At the HSE06@PBE level, B1 Ga1 P1 Sb1 (P3m1) (biaxially strained by -1.6% in the (10-10) plane) shows a calculated minimum direct band gap of 1.441 eV.
According to LDA, Sc2Ge2S5 (P-3m1) has a calculated minimum direct band gap of 0.928 eV.
According to HSE06@PBE, paratellurite (TeO2) (+1.6% biaxial strain parallel to (001), zero out-of-plane strain) has a calculated minimum direct band gap of 3.908 eV. Experimentally, unstrained TeO2 (alpha-TeO2 (paratellurite), P41212) has a smallest direct gap of 3.79 eV (powder, diffuse reflectance spectroscopy).
According to PBE+D3, Ga1 In1 O3 (R3c) (+4.5% strain along the [0001] axis, no transverse cell relaxation) has a calculated minimum direct band gap of 1.452 eV. In experiments on unstrained Ga1 In1 O3 (β-Ga2O3 type, C2/m), the band gap is 3.3 eV (approximate).
According to PBEsol, ordered MgGe0.5Si0.5O3 (Cc) (+4.5% shear, axes [100] and [010]) has a calculated minimum direct band gap of 3.741 eV.
According to r2SCANh, Al1 Bi1 O6 Sc2 (R3) has a calculated minimum direct band gap of 3.887 eV.
According to SCAN, Ca1 O6 Pb1 Zr2 (Amm2) has a calculated minimum direct band gap of 3.705 eV.
At the HSE06 level, Cu1 H2 Na1 S2 (Pccm) shows a calculated minimum direct band gap of 2.984 eV.
According to PBEsol, Ge1 Si2 (Imm2) (biaxially strained by +1.6% in the (001) plane) has a calculated minimum direct band gap of 0.902 eV.
According to PBE, As1 La1 Te1 (Pnma) (+3.6% biaxial strain parallel to (001), zero out-of-plane strain) (remark: doubtful: the gap is so narrow that the bands may be crossed or inverted) has a calculated minimum direct band gap of 0.066 eV.
At the GLLB-SC level, ordered InCl0.5I0.5 (Amm2) (biaxially strained by +1.2% in the (001) plane) shows a calculated minimum direct band gap of 2.178 eV.
According to revPBE, a sheet of MoSe2 has a calculated minimum direct band gap of 1.362 eV.
At the PBE level, O2 Sc2 Te1 (I4/mmm) (remark: doubtful: the gap is so narrow that the bands may be crossed or inverted) shows a calculated minimum direct band gap of 1.709 eV.
At the PBEsol level, In3 N6 Sc2 Y1 (C2/m) (biaxially strained by +0.5% in the (010) plane) shows a calculated minimum direct band gap of 2.068 eV.
According to HSEsol, Cu1 Ga1 S1 Te1 (I212121) has a calculated minimum direct band gap of 1.095 eV.
At the RPBE level, LaLuAl2O6 (P4/mmm) shows a calculated minimum direct band gap of 3.522 eV.
According to GLLB-SC, Ba1 F6 Te1 (Fdd2) (+2% strain applied along the [010] axis) has a calculated minimum direct band gap of 8.313 eV.
According to PBE0, ordered In0.5Ga0.5P0.5As0.5 (P3m1) has a calculated minimum direct band gap of 1.049 eV.
According to PBEsol0, cubic CaTiO3 (Pm-3m) has a calculated minimum direct band gap of 4.498 eV. When CaTiO3 (orthorhombic perovskite, Pnma) is measured, the smallest direct gap is 3.5 eV (Gamma-Gamma, approximate).
According to HSE06@PBE, H2 Li1 N1 (P-421m) has a calculated minimum direct band gap of 5.355 eV.
At the PBEsol level, O5 Ti1 W1 (I4mm) shows a calculated minimum direct band gap of 0.718 eV.
At the PW91 level, O4 Si1 Ti1 (P2) shows a calculated minimum direct band gap of 3.864 eV.
At the PBE level, Cl6 Cs2 Pb1 Sn1 (P4/mmm) (biaxially strained by -2% in the (001) plane) shows a calculated minimum direct band gap of 1.032 eV.
According to PBE0@PBE, double perovskite Ba2LuNbO6 has a calculated minimum direct band gap of 5.533 eV.
At the HSE06 level, Ge2 Si3 Sn1 (P3m1) (+0.75% strain applied along the [1-100] axis) shows a calculated minimum direct band gap of 0.205 eV.
According to HSE06@PBE, Cs1 F1 La1 N1 (R3m) (+1.5% strain applied along the [11-20] axis) has a calculated minimum direct band gap of 2.435 eV.
According to PBE+D3(BJ), a nanosheet of Bi1 Sb1 Se3 has a calculated minimum direct band gap of 1.108 eV.
At the HSE06@PBE level, ordered Ga0.75Al0.25N (P3m1) shows a calculated minimum direct band gap of 3.623 eV. Experiment gives Ga0.75Al0.25N (alloy, P63mc) a band gap of 3.95 eV (film, 106 nm, 300 K, spectroscopic ellipsometry).
At the PBE level, trirutile MgSb2O6 (biaxially strained by -1.5% in the (001) plane) shows a calculated minimum direct band gap of 1.155 eV. Experiment gives unstrained MgSb2O6 (P42/mnm) an optical gap of 4.3 eV (powder, optical).
According to HSE06@PBE, Mg2Cd3Zn3O8 (P3m1) has a calculated minimum direct band gap of 1.691 eV.
At the HSE06@PBE level, O2 Si1 (Fddd) (+3.6% strain applied along the [001] axis) shows a calculated minimum direct band gap of 7.434 eV. Measurements on unstrained O2 Si1 (P42/mnm) find an optical gap of 8.75 eV (single crystal, 290 K, optical absorption threshold).
At the revPBE+D3(BJ) level, ordered Mg0.75Zn0.25O (P4/mmm) shows a calculated minimum direct band gap of 3.676 eV.